DFT-PBEsol run on Sc3NiZn2 (P4/mmm), (101) surface, 12.3 Å film finished: density of states within about 0.2 eV of the Fermi level = 0.828 states/eV per atom
MACE-MPA-0 (machine-learned potential) run on K2Na2PdPtAs4 (C2/m) finished: transverse speed of sound in a polycrystal = 1.505 km/s, elastic Debye temperature = 171.2 K
DFT-r2SCAN run on Ti2TaCo3 (P4/mmm), Mg substitutional on Ti (Mg_Ti), sublattice concentration 1/8 (remark: doubtful: it relaxed to a cell whose proportions differ from the given one's by over 8%) finished: substitution energy = -2.62 eV
DFT-PBEsol run on MgAs2, (001) film, about 8 Å thick, with Bi for the outermost As finished: mean distance to the nearest neighbour = 2.511 Å, height between the outermost atoms = 7.285 Å, distance from a replaced site to the nearest atom of the rest of the film = 2.687 Å
SG4 run on AgCu3Au4Sn4 (C2/m) finished: density of states within about 0.4 eV of the Fermi level = 0.311 states/eV per atom
DFT-PBEsol run on Ag5Sn (R32) finished: density of states within about 0.4 eV of the Fermi level = 0.271 states/eV per atom, highest zone-centre vibration of the computed cell = 166.4 cm⁻¹
DFT-PBEsol run on ZrPtGe (P63mc), Ga substitutional on Ge (Ga_Ge), sublattice concentration 1/12 finished: density of states within about 0.4 eV of the Fermi level = 0.215 states/eV per atom
HSEsol run on BaCaZnAs2 (Cmc21), (110) surface, 8.4 Å film finished: calculated band gap = 1.68 eV
optB88-vdW run on IrPd3Ge2Si2 (Pm) (remark: doubtful: it includes the strain energy of another functional's geometry) finished: energy of formation = -0.44 eV per atom
DFT-HSE06 run on Pd2Bi (P-62m), (10-10) surface, 20.0 Å film finished: calculated band gap = 0.00 eV [measured: bulk Pd2Bi (B8_1, P63/mmc): band gap = 0 eV (a metal, no gap)]
DFT-r2SCAN run on CaPd4Bi2 (P42/mnm), Hf substitutional on Ca (Hf_Ca), sublattice concentration 1/4 finished: substitution energy = 1.40 eV
PET-MAD-S 1.6 (machine-learned potential) run on NaLiPb2S3 (Cm) finished: elastic Debye temperature = 198.1 K
DFT-r2SCAN run on TiMoAl4 (Imma) finished: density of states within about 0.4 eV of the Fermi level = 0.437 states/eV per atom, spin polarisation near the Fermi level = 6.30 %, largest spin moment on one atom = 0.464 μB
DFT-PBEsol run on La2Co4Ge3P (P4mm) finished: lattice constant a = 3.976 Å, lattice constant c = 10.21 Å
PET-MAD-S 1.6 (machine-learned potential) run on TiMoSe2Te2 (P3m1), As substitutional on Se (As_Se) (next to 3 Ti), sublattice concentration 1/8 (remark: doubtful: it includes the strain energy of another functional's geometry) finished: substitution energy = 1.60 eV
PET-OMat-S (machine-learned potential) run on ordered Hf0.75Zr0.25RuCo4 (P-43m) finished: transverse speed of sound in a polycrystal = 2.607 km/s, elastic Debye temperature = 371.5 K
sX-LDA run on (010)-oriented RbCO2 surface (Pbam), thickness t = 22.6 Å (remark: doubtful: it includes the strain energy of another functional's geometry) finished: surface energy = 1.80 J/m²
HISS+SOC run on ordered ZrSe1.5Te0.5, neutral Zr-site vacancy (V_Zr) (next to 4 Se and 2 Te) in a sheet, periodic cell with 24 atoms finished: calculated widest gap near the Fermi level = 1.639 eV, calculated gap between filled and empty levels = 1.639 eV
DFT-r2SCAN run on CoNiAgAl3 (I4/mmm) finished: bulk modulus = 146 GPa
r2SCAN+SOC run on CaFeIrP2 (I-4m2) finished: density of states within about 0.4 eV of the Fermi level = 0.359 states/eV per atom
OFR2 run on Ni3Sn (I4/mmm) finished: density of states within about 0.4 eV of the Fermi level = 0.966 states/eV per atom
DFT-r2SCAN run on Pt2Ag5, (100) film, about 9 Å thick ({310} on the underlying cubic axes), with Hg for the outermost Ag finished: work function = 4.90 eV
r2SCAN+SOC run on La2SeSTe4, neutral La vacancy (next to 4 S, 1 Se and 4 Te) in a sheet, 32-atom cell finished: density of states within about 0.4 eV of the Fermi level = 0.344 states/eV per atom
DFT-HSE06 run on AgCu4Al2 (I4/mmm) (remark: doubtful: it includes the strain energy of another functional's geometry) finished: energy of formation = -0.15 eV per atom
vdW-DF3-opt1 run on (001)-oriented Sc2TiO5 surface (Cmcm), thickness t = 5.0 Å (remark: doubtful: it includes the strain energy of another functional's geometry) finished: surface energy = 1.60 J/m²
vdW-DF-C09 run on Ta2Pt (I4/mmm) (remark: doubtful: it includes the strain energy of another functional's geometry) finished: energy of formation = -0.43 eV per atom
TM run on Sc6Ru5Ge (Immm), neutral Ge antisite on the Ru site (Ge_Ru) (site 3 of 3), periodic cell with 24 atoms finished: density of states within about 0.4 eV of the Fermi level = 0.426 states/eV per atom
r2SCAN-L run on Ag10AlCd (C2/m) (remark: doubtful: it includes the strain energy of another functional's geometry) finished: energy of formation = -0.02 eV per atom
DFT-PBEsol run on V3Mo2Rh (P4/mmm) finished: elastic constant C33 = 419.9 GPa, elastic constant C44 = 42.13 GPa, Poisson's ratio (Hill average) = 0.368, longitudinal speed of sound in a polycrystal = 6.131 km/s, transverse speed of sound in a polycrystal = 2.802 km/s, elastic Debye temperature = 391.9 K
vdW-DF-C09 run on ordered W0.5Mo0.5SSe (P-6m2), vanadium substitutional on W (next to 6 S), sublattice concentration 1/6 (remark: doubtful) finished: calculated widest gap near the Fermi level = 0.534 eV [measured: W0.5Mo0.5SSe (alloy, P63/mmc): optical gap = 1.74 eV (nanostructure, UV-Vis absorbance)]
PBEsol+DMFT run on FeZn2 (I4/mmm), (110) surface, 9.1 Å film finished: largest lasting moment of a d shell in the paramagnet = 2.215 μB, largest instantaneous moment of a d shell = 2.486 μB
DFT-PBEsol run on (100)-oriented Pd2Au3Sn2 surface (C2/m), thickness t = 9.2 Å finished: mean distance to the nearest neighbour = 2.706 Å, distance between the film's outermost nuclei = 7.363 Å, shortest distance between two atoms = 2.653 Å